First-principles data

HfN (P63/mmc), -1% biaxial strain in the (0001) plane; LDA (remark: doubtful); average Fermi velocity: 5.058 10⁵ m/s
lithium auride (Pm-3m, no. 221), on the lattice of LiHg; r2SCAN (remark: doubtful); average Fermi velocity: 11.47 10⁵ m/s
zirconium disulfide (Fm-3m, no. 225); LDA; average Fermi velocity: 3.621 10⁵ m/s
ordered Si0.5Ge0.5 (P63/mmc, no. 194); PBEsol; average Fermi velocity: 11.69 10⁵ m/s; energy per atom referenced to the I-4m2 structure: 50.91 meV per atom
In3Li (Pm-3m, no. 221); LDA (remark: doubtful); average Fermi velocity: 12.02 10⁵ m/s
cubic zirconium monoxide; r2SCAN (remark: doubtful); average Fermi velocity: 6.980 10⁵ m/s
Heusler Co2FeSi; PBE; average Fermi velocity: 2.855 10⁵ m/s; maximum local spin moment: 2.774 Bohr magnetons; ħω_p (directional average): 6.138 eV; directionally averaged resistivity–mean free path product: 8.472 10⁻¹⁶ Ω m² [experimental value: ordered moment = 2.6 μB (L2_1 full Heusler, for Fe, 300 K, XMCD at L2)]
FeTi (Pm-3m, no. 221), at 4 GPa; PW91; average Fermi velocity: 4.217 10⁵ m/s; ħω_p (directional average): 3.812 eV; directionally averaged resistivity–mean free path product: 18.95 10⁻¹⁶ Ω m²
CoNi2Mn (P3m1, no. 156); PBEsol; average Fermi velocity: 2.413 10⁵ m/s; spin polarisation in the vicinity of the Fermi level: -12.81 %; maximum local spin moment: 1.059 Bohr magnetons
ScCuAsCl (R3m, no. 160), on the lattice of CuAlAsCl; r2SCAN+rVV10 (remark: doubtful); average Fermi velocity: 3.379 10⁵ m/s
L11 CuNi, -1.6% uniaxial strain along [1-100]; rev-vdW-DF2; average Fermi velocity: 3.760 10⁵ m/s
AuIn3 (C2/m), -1.5% biaxial strain in the (001) plane; PW91 (remark: doubtful); average Fermi velocity: 9.638 10⁵ m/s; strain energy: 1.515 meV per atom
RuCoAl2 (Fm-3m); PBEsol; average Fermi velocity: 4.640 10⁵ m/s; VRH shear modulus G: 118.6 GPa; Hill Young's modulus EH: 298.4 GPa; second-order elastic constant C11: 340.9 GPa; second-order elastic constant C12: 138.3 GPa; second-order elastic constant C44: 131.7 GPa
indium (Pm-3m, no. 221); PBE (remark: doubtful); average Fermi velocity: 13.21 10⁵ m/s
awaruite (Ni3Fe); PBEsol (remark: doubtful); average Fermi velocity: 3.284 10⁵ m/s
Ta3W (P4/mmm, no. 123); LAK (remark: doubtful); average Fermi velocity: 5.641 10⁵ m/s